1. CdHgZn₂S₄ (space group P3m1): DFT-PBEsol (remark: without LO-TO splitting) top optical phonon 333 cm-1
2. KBiSn₂O₆ (space group P4/mmm): DFT (r2SCAN) (remark: doubtful) hole mass (harmonic mean over directions) 1.626 m_e
3. WMoSe4, sheet, +2.25% uniaxial strain along a shortest lattice vector, other dimensions held: hybrid DFT (HSE06) calculated band gap 2.0 eV
4. ZrTiTaN₃ (space group P3̄m1), P3̄m1 atomic arrangement with 33% mixed pairs: DFT-PBE calculated band gap 0.0 eV
5. PtSn4 (space group Ccce), -0.75% biaxial strain in the (001) plane: MACE-MPA-0 (machine-learned potential) volume 24 Å³/atom; vs lab value: unstrained PtSn4 (Ccce): volume 23.39 Å³/atom (diffraction)
6. Ta₃C₂ (space group R3m): PET-OMAD-S (machine-learned potential) volume 13 Å³/atom
7. MnZn4S5 (space group P3m1), P3m1 order with 10% unlike pairs: DFT-PBE volume 21 Å³/atom
8. HfSi₂O₆ (space group C2), (001) in-plane biaxial strain of -0.8%: DFT-PBE lattice constant a 9.822 Å, lattice constant b 4.971 Å, lattice constant c 5.898 Å, density 3.815 g/cm³, mean distance to the nearest neighbour 1.665 Å, shortest distance from Si to its first shell of neighbours 1.626 Å